Calculated properties

- HfVS4 [P-4m2]: RPBE calculated energy band gap 0.00 eV
- WVO4 [P2_1/c]: MACE-MPA-0 (machine-learned potential) G_Hill 68.91 GPa, polycrystalline Young's modulus (Hill) 179.2 GPa, νH 0.300, aggregate compressional wave velocity VP 5.829 km/s, aggregate shear-wave velocity VS 3.117 km/s, θD from elastic constants 457.1 K
- ZrCo6Si6 [P6/mmm]: BLYP DOS within ~0.4 eV of EF 0.667 states/eV per atom
- AgAuBr2 [P3m1]: r2SCAN+D4 calculated energy band gap 0.46 eV
- Li2Cr3SeO8 [R-3m]: PET-OMat-S (machine-learned potential) G_Hill 68.39 GPa, polycrystalline Young's modulus (Hill) 171.7 GPa, C11 199.2 GPa, C12 69.82 GPa, C13 65.20 GPa, C33 260.1 GPa
- Mg2CdZnS4 [P4/mmm]: DFT (PBEsol) ΔEf -1.00 eV atom⁻¹
- BaCrSb2 [I4/mmm], ε = +2.4% along [100], all other strain components zero: MACE-MPA-0 (machine-learned potential) elastic strain energy 3.385 meV/atom, tension-positive uniaxial stress 1.421 GPa
- CdInAlO4 [R3m], shear strain of +6.75% between the [11-20] and [0001] directions: DFT (PBE) CBM effective mass 0.20 m₀
- TiYAl2O6 [P4/mmm]: MACE-MPA-0 (machine-learned potential) bulk elastic modulus 206 GPa
- KScHf2O6 [P4/mmm]: SevenNet-l3i5 (machine-learned potential) atomic volume 13.5 Å³ per atom
- GaP [P6_3mc], at the lattice parameters of InP: DFT (PBE) (remark: without LO-TO splitting) maximum zone-center phonon frequency (no LO-TO splitting) 264 cm^-1; vs lab value: unstrained GaP (zinc blende, F-43m): highest zone-centre phonon 367 cm⁻¹ (Raman spectroscopy)
- W3MoS6Se2 [P3m1], +3% uniaxial strain along [11-20]: PBE0 calculated energy band gap 1.61 eV
- NaLiIr2O4 [P2/m], +2.4% biaxial strain in the (010) plane: DFT (PBE) a-axis lattice constant 5.316 Å, unit-cell parameter b 3.177 Å, unit-cell edge length c 5.721 Å, ρ 8.811 g cm⁻³, mean nearest-neighbour distance 2.169 Å, min. Ir–1NN distance 2.086 Å
- NaSr2O6Br [Fm-3m]: MACE-MPA-0 (machine-learned potential) G_Hill 50.65 GPa, polycrystalline Young's modulus (Hill) 128.5 GPa, C11 179.4 GPa, C12 48.99 GPa, C44 42.75 GPa, νH 0.268
- Pd [Fm-3m]: optB86b-vdW electronic density of states at the Fermi level N(EF) 2.503 states/eV per atom, average band velocity magnitude at EF 2.569 10⁵ m/s, G_Hill 46.59 GPa, polycrystalline Young's modulus (Hill) 129.2 GPa, C11 223.8 GPa, C12 172.2 GPa; vs lab value: shear modulus 50 GPa (fcc, 293 K), Young's modulus 121 GPa (isotropic mean value), C11 222.13 GPa (single crystal, 293 K, ultrasonic), C12 176.04 GPa (single crystal, 300 K)
- Na6SiS [P-6m2]: PET-OMat-S (machine-learned potential) ΔEf -0.28 eV atom⁻¹